First-principles data

Task: estimate the DFT (PBEsol) result for Ba3LaC4 (I4/mmm) (remark: without LO-TO splitting).
Answer: top zone-centre optical mode 444 cm^-1

Task: estimate the HSE06 hybrid DFT result for Mg2Be4S3Se3 (P3m1) (remark: without LO-TO splitting).
Answer: top zone-centre optical mode 638 cm^-1

Task: estimate the DFT (PBEsol) result for HfZrCTe (P-6m2) (remark: without LO-TO splitting).
Answer: top zone-centre optical mode 543 cm^-1

Q: What does r2SCAN meta-GGA give for Be3MgS3Se (P3m1) (remark: without LO-TO splitting)?
A: The top zone-centre optical mode is 630 cm^-1.

Task: estimate the HSE06 hybrid DFT result for Fe3PbGe2 (P-6m2) (remark: without LO-TO splitting).
Answer: top zone-centre optical mode 272 cm^-1

Task: estimate the r2SCAN meta-GGA result for MnWF6 (R-3) (remark: without LO-TO splitting).
Answer: top zone-centre optical mode 666 cm^-1

Task: estimate the SevenNet-l3i5 (machine-learned potential) result for Cd4Zn3S6Se (R3m) (under biaxial strain of +0.5% in the (0001) plane) (remark: without LO-TO splitting).
Answer: top zone-centre optical mode 307 cm^-1

Task: estimate the HSE12 result for MgYAu2Cd2 (P-3m1) (under biaxial strain of +1% in the (0001) plane) (remark: without LO-TO splitting).
Answer: top zone-centre optical mode 232 cm^-1

Q: What does HSE06 hybrid DFT give for La3LuAu4O4 (I4mm) (remark: without LO-TO splitting)?
A: The top zone-centre optical mode is 566 cm^-1.

Q: What does PET-OMAD-S (machine-learned potential) give for Sc2InAl2N5 (R-3m) (remark: without LO-TO splitting)?
A: The top zone-centre optical mode is 707 cm^-1.

Q: What does HISS give for Sc2Si3Ge (R-3m) (remark: without LO-TO splitting)?
A: The top zone-centre optical mode is 429 cm^-1.

Task: estimate the r2SCAN meta-GGA result for BaCu2GeSe4 (I222) (remark: without LO-TO splitting).
Answer: top zone-centre optical mode 277 cm^-1

Task: estimate the DFT (PBEsol) result for HgZn3STe3 (R3m) (remark: without LO-TO splitting).
Answer: top zone-centre optical mode 302 cm^-1

Task: estimate the DFT (PBEsol) result for LiRuF6 (P312) (under biaxial strain of +2% in the (11-20) plane) (remark: without LO-TO splitting).
Answer: top zone-centre optical mode 637 cm^-1

Task: estimate the DFT (PBEsol) result for Mg2Cd3S5 (R-3m) (in the Mg2Pb3S5 lattice) (remark: without LO-TO splitting).
Answer: top zone-centre optical mode 293 cm^-1

Q: What does rVV10 give for cubic NO2 (Im-3) (remark: without LO-TO splitting)?
A: The top zone-centre optical mode is 1683 cm^-1.
As measured, NO2 (Im-3) has a highest zone-centre phonon of 1724 cm⁻¹ (Raman).

Q: What does r2SCAN meta-GGA give for ZrSn2 (I4/mcm) (in the NbSn2 lattice) (remark: without LO-TO splitting)?
A: The top zone-centre optical mode is 265 cm^-1.

Q: What does DFT (PBEsol) give for Pt2Cu3 (R-3m) (under biaxial strain of -1.2% in the (0001) plane) (remark: without LO-TO splitting)?
A: The top zone-centre optical mode is 255 cm^-1.

Q: What does DFT (PBEsol) give for GaAl3As3Sb (P3m1) (+2.4% equibiaxial strain in (0001), other strain components zero) (remark: without LO-TO splitting)?
A: The top zone-centre optical mode is 347 cm^-1.

Q: What does PET-OMat-S+D3(BJ) (machine-learned potential) give for Bi4SOSe2Cl4 (Cm) (ε_[001] = +4.5%, uniaxial) (remark: without LO-TO splitting)?
A: The top zone-centre optical mode is 446 cm^-1.

Q: What does r2SCAN+rVV10 give for MoW3Te8 (P-6m2) (remark: without LO-TO splitting)?
A: The top zone-centre optical mode is 278 cm^-1.

Q: What does r2SCAN meta-GGA give for Ti2Se (P63/mmc) (remark: without LO-TO splitting)?
A: The top zone-centre optical mode is 334 cm^-1.

Q: What does DFT (PBEsol) give for W3Rh (Pm-3m) (remark: without LO-TO splitting)?
A: The top zone-centre optical mode is 226 cm^-1.

Q: What does MACE-MPA-0 (machine-learned potential) give for YSc2InN4 (P4/mmm) (under biaxial strain of +2% in the (001) plane) (remark: without LO-TO splitting)?
A: The top zone-centre optical mode is 495 cm^-1.